Ba1 Bi3 Ti1 (space group P63/mmc, no. 194) | r2SCAN+rVV10 | cell volume per atom 31.3 A^3/atom
Al1 Pd1 Pt2 (space group P4/mmm, no. 123) | MACE-MPA-0 (machine-learned potential) | cell volume per atom 15.1 A^3/atom
LaCoBN (space group P4/nmm) | DFT (PBEsol) | cell volume per atom 12.5 A^3/atom
Ag1 Cl3 Na2 (space group C2/m, no. 12) | MACE-MPA-0 (machine-learned potential) | cell volume per atom 22.8 A^3/atom
Au1 Pt3 (space group P4/mmm, no. 123) | DFT (PBEsol) | cell volume per atom 15.5 A^3/atom
disodium cyanamide (Na2CN2) (space group C2/m, no. 12) | SevenNet-0 (machine-learned potential) (remark: doubtful) | cell volume per atom 13.5 A^3/atom
Cs2Rh2SeS3 (space group Cm) | MACE-MPA-0 (machine-learned potential) | cell volume per atom 23.8 A^3/atom
Co1 Cu2 Pt1 (space group I-4m2, no. 119) | DFT (PBEsol) | cell volume per atom 12.2 A^3/atom
La3 Ni1 Pt2 Sn3 (space group P-62m, no. 189) | r2SCAN+rVV10 | cell volume per atom 23.1 A^3/atom
Al1 P3 (space group R-3m, no. 166) | PET-OMAD-S (machine-learned potential) | cell volume per atom 16.4 A^3/atom
silver arsenate (Ag3AsO4) (space group P-43n, no. 218) | MACE-MPA-0 (machine-learned potential) | cell volume per atom 15.3 A^3/atom [experiment: volume 14.31 Å³/atom (diffraction)]
Cd2 Hg1 Pb1 Se4 (space group I-42m, no. 121) | MACE-MPA-0 (machine-learned potential) | cell volume per atom 33.2 A^3/atom
La1 O6 Sc3 (space group R3, no. 146) | DFT (r2SCAN) | cell volume per atom 12.8 A^3/atom
As6 Ge3 Mg4 P2 Si1 (space group P1, no. 1) | hybrid DFT (HSE06) | cell volume per atom 23.6 A^3/atom
Fe1 Ga4 Ir1 Y2 (space group Amm2, no. 38) | DFT (PBEsol) (remark: not the ground state) | cell volume per atom 17.4 A^3/atom
PdAsO4 (space group I41md) | SevenNet-0 (machine-learned potential) | cell volume per atom 10.8 A^3/atom